1. RbScSe2O6 [P6_3mc]: hybrid DFT (HSE06) computed widest gap near the Fermi level 6.014 eV, computed gap between filled and empty levels 6.014 eV [experiment: optical gap = 4.9 eV (298 K, UV-vis diffuse reflectance)]
2. AuO [I4_1/a]: DD-RSH-CAM computed widest gap near the Fermi level 1.414 eV, computed gap between filled and empty levels 1.414 eV
3. VH4O2Cl2 [C2/m]: TASK (remark: not the ground state) computed widest gap near the Fermi level 2.000 eV, computed gap between filled and empty levels 2.000 eV
4. BeZn8Te9 [Cm], two solute atoms near each other: hybrid DFT (HSE06) computed widest gap near the Fermi level 2.399 eV, computed gap between filled and empty levels 2.399 eV, interaction energy of the pair (negative for attraction) -0.005 eV